DFT results

DFT (PBEsol) run on Ba3P (space group P63/mcm), at 2 GPa (remark: without LO-TO splitting) finished: highest Γ-point phonon frequency = 261 cm^-1
DFT (PBE) run on AlSb (space group P4/mmm) finished: crystallographic density Dx = 5.031 g/cc, mean nearest-neighbor separation = 2.871 Å, a-axis length = 4.080 Å, unit-cell edge length c = 8.847 Å, mean distance between the aluminum site and the 6 closest atoms = 2.916 Å [lab value: AlSb (cubic, F-43m): density = 4.26 g/cm³ (298 K)]
rSCAN run on MoSi4Ti (space group F222), +2% uniaxial strain along [100] finished: density of states within about 0.2 eV of the Fermi energy = 0.343 states/eV per atom
PET-MAD-S 1.6 (machine-learned potential) run on HfS4SnTa2 (space group P-6m2) finished: formation energy = -0.93 eV atom⁻¹
DFT (PBEsol) run on BeS2 (space group Cccm), +3% biaxial strain in the (001) plane finished: directional harmonic mean hole mass ⟨1/mh*⟩⁻¹ = 0.271 m0, strain energy Es = 12.18 meV per atom, ⟨σ∥⟩ (tension positive) = 2.998 GPa
revPBE run on ordered Hf0.2Zr0.8N (space group I4/m), +1.2% biaxial strain in the (100) plane finished: calculated bandgap energy = 0.00 eV
r2SCAN+D4 run on GaInSSe (space group Pm) finished: me* = 0.15 m0
DFT (PBEsol) run on YBi2O4Cl (space group P4/mmm), +1.5% uniaxial strain along [001] finished: average volume per atom = 16.7 Å³ per atom [lab value: unstrained YBi2O4Cl (P4/mmm): volume = 16.46 Å³/atom (diffraction)]
PBE0@PBE run on As2B3Ga2N3 (space group Cm) finished: calculated bandgap energy = 1.86 eV
r2SCAN meta-GGA run on BaHf2O6Sr (space group Pmm2), +3% biaxial strain in the (100) plane, other dimensions held (remark: doubtful) finished: directional harmonic mean hole mass ⟨1/mh*⟩⁻¹ = 1.655 m0
r2SCAN meta-GGA run on In2SeS (space group Pmn21) finished: a-axis length = 4.050 Å, length of lattice vector b = 4.810 Å, unit-cell edge length c = 10.84 Å, crystallographic density Dx = 5.356 g/cc, mean nearest-neighbor separation = 2.568 Å, shortest Se–neighbor distance in the first coordination shell = 2.642 Å
r2SCAN meta-GGA run on N2WZr (space group R-3m) (remark: doubtful: it includes the strain energy of another functional's geometry) finished: formation energy = -0.92 eV atom⁻¹
DFT (PBEsol) run on Sc2InGaN4 (space group Pmm2) (remark: without LO-TO splitting) finished: highest Γ-point phonon frequency = 627 cm^-1
PET-OMAD-S (machine-learned potential) run on TaNbN2 (space group P-6m2) finished: average volume per atom = 10.4 Å³ per atom
r2SCAN meta-GGA run on rock-salt scandium monobismuthide finished: density of states within about 0.2 eV of the Fermi energy = 0.154 states/eV per atom, average electron speed at the Fermi level = 6.230 10⁵ m/s
r2SCAN meta-GGA run on Al4As2NSb (space group Pmm2) finished: formation energy = -0.45 eV atom⁻¹
PBE+D4 run on B1 aluminium nitride, +1.6% biaxial strain in the (111) plane finished: lowest optical-branch frequency at the BZ center (negative for an imaginary mode) = 440.4 cm^-1
DFT (PBEsol) run on CHf2N (space group R-3m), +0.75% uniaxial strain along [0001] finished: density of states within about 0.2 eV of the Fermi energy = 0.231 states/eV per atom, strain energy Es = 0.867 meV per atom, axial stress under uniaxial loading (tensile positive) = 3.209 GPa
RPBE+SOC run on HfN2Ta (space group P-6m2), +1.5% uniaxial strain along [0001], other dimensions held finished: calculated bandgap energy = 0.00 eV
DFT (PBE) run on marcasite-type iron diselenide (space group Pnnm), +2.4% uniaxial strain along [010], other dimensions held (remark: doubtful) finished: strain energy Es = 7.966 meV per atom, axial stress under uniaxial loading (tensile positive) = 6.214 GPa
PBE+U run on As2MnO10V2 (space group Fdd2) finished: largest local magnetic moment (spin contribution) = 4.680 μ_B
DFT (PBEsol) run on Mo (molybdenum) (space group Im-3m) finished: density of states within about 0.2 eV of the Fermi energy = 0.625 states/eV per atom, average electron speed at the Fermi level = 7.903 10⁵ m/s, arithmetic mean of the Voigt and Reuss shear moduli = 124.8 GPa, Young's modulus (Voigt–Reuss–Hill average) = 326.0 GPa, elastic stiffness constant C11 = 492.2 GPa, elastic stiffness constant C12 = 173.8 GPa [lab value: shear modulus = 125 GPa (polycrystal, 293 K), Young's modulus = 331 GPa (wire filament), C11 = 465 GPa (body-centered cubic, quoted earlier experiment), C12 = 176 GPa (bcc)]
AM05 run on tetragonal pentamolybdenum trisilicide (space group I4/mcm) finished: average volume per atom = 14.0 Å³ per atom [lab value: volume = 14.17 Å³/atom (diffraction)]
SevenNet-l3i5 (machine-learned potential) run on O6Sc2SrTi (space group R32) finished: average volume per atom = 12.9 Å³ per atom
PET-MAD-S 1.6 (machine-learned potential) run on In3AsSb2 (space group I-4m2), +1.5% biaxial strain in the (001) plane (remark: without LO-TO splitting) finished: highest Γ-point phonon frequency = 192 cm^-1
r2SCAN meta-GGA run on MoS2 (moly disulfide), atomically thin sheet, +3% uniaxial strain along a shortest lattice vector finished: lowest optical-branch frequency at the BZ center (negative for an imaginary mode) = 277.0 cm^-1
rVV10 run on NbS2Te2W (space group P3m1) finished: formation energy = -0.54 eV atom⁻¹
DFT (PBE) run on Co4W4Si7 (space group I4/mmm) finished: calculated E_CBM − E_VBM over the mesh k-points only (may exceed the true Eg, taken as 0 if below 0.1 eV) = 0.00 eV
DFT (PBEsol) run on Heusler Co2SnTi, +2% uniaxial strain along [110] finished: average volume per atom = 13.6 Å³ per atom [lab value: unstrained Co2SnTi (Fm-3m): volume = 13.96 Å³/atom (diffraction)]
r2SCAN meta-GGA run on B-Ta2O5 (space group C2/c), at 6 GPa finished: calculated min. direct gap = 3.937 eV [lab value: Ta2O5 (Amm2) at ambient pressure: band gap = 4.0 eV (powder, diffuse reflectance)]
rSCAN run on calcite-type FeBO3 (space group R-3c), no spin (remark: doubtful: it includes the strain energy of another functional's geometry) finished: energy difference E − E(FM start) = 1114 meV per Fe atom
r2SCAN meta-GGA run on Au2CuAl (space group P-6m2), at 4 GPa finished: a-axis length = 2.886 Å, unit-cell edge length c = 16.88 Å, crystallographic density Dx = 13.21 g/cc, mean nearest-neighbor separation = 2.594 Å, mean distance between the gold site and the 12 closest atoms = 2.846 Å